Calculated properties

| Formula | Symmetry | Case | Functional | Volume per atom [Å3/atom] | measured |
|---|---|---|---|---|---|
| VNaO<sub>2</sub>F<sub>2</sub> | P2<sub>1</sub>, monoclinic | - | r2SCAN meta-GGA | 12.7 | volume 12.96 Å³/atom (diffraction) |
| LuCuSn intermetallic | F-43m, cubic | no spin | GGA-PBE | 21.8 | - |
| Fe<sub>3</sub>Cr<sub>4</sub>Nb<sub>3</sub>O<sub>20</sub> (iron chromium niobium oxide) | Cmmm, orthorhombic | - | r2SCAN+U | 10.5 | - |
| Tl<sub>4</sub>Ca<sub>3</sub>Mn<sub>2</sub>S<sub>7</sub> (thallium calcium manganese sulfide) | P-3m1, trigonal | - | r2SCAN meta-GGA | 24.8 | - |
| Li<sub>5</sub>Lu<sub>5</sub>Mg<sub>2</sub>O<sub>12</sub> (lithium lutetium magnesium oxide) | P4<sub>2</sub>/nmc, tetragonal | - | r2SCANh | 11.3 | - |
| La<sub>3</sub>Au<sub>3</sub>Bi<sub>4</sub> intermetallic | I-43d, cubic | - | HSE06 hybrid DFT | 27.8 | - |
| GeI2 | R-3m | - | r2SCAN+rVV10 | 35.7 | GeI2 (P-6m2): volume 32.94 Å³/atom (diffraction) |
| V<sub>7</sub>K<sub>4</sub>SbO<sub>20</sub> | Pc, monoclinic | - | r2SCAN+U | 15.0 | - |
| erbium bismuthide (ErBi) | Fm-3m, cubic | - | r2SCAN+rVV10 | 30.1 | volume 29.59 Å³/atom (diffraction) |
| AgRhTiS4 | Imma | - | r2SCAN meta-GGA | 19.0 | - |
| titanium diphosphide (TiP<sub>2</sub>) | Pnma, orthorhombic | - | r2SCAN meta-GGA | 14.2 | - |
| NbNi<sub>6</sub>Sb (niobium nickel antimonide) | Pmm2, orthorhombic | - | r2SCAN meta-GGA | 12.3 | - |
| K<sub>3</sub>Co<sub>2</sub>O<sub>5</sub> (potassium cobalt oxide) | P1, triclinic | - | r2SCAN+U | 16.9 | - |
| Co<sub>2</sub>PtS<sub>3</sub> (cobalt platinum sulfide) | P-4m2, tetragonal | - | r2SCAN+rVV10 | 17.8 | - |
| HfCu<sub>2</sub>Zn intermetallic | Fm-3m, cubic | - | r2SCAN meta-GGA | 14.3 | - |
| KCaP (potassium calcium phosphide) | P4/nmm, tetragonal | - | HSE06 hybrid DFT | 31.4 | - |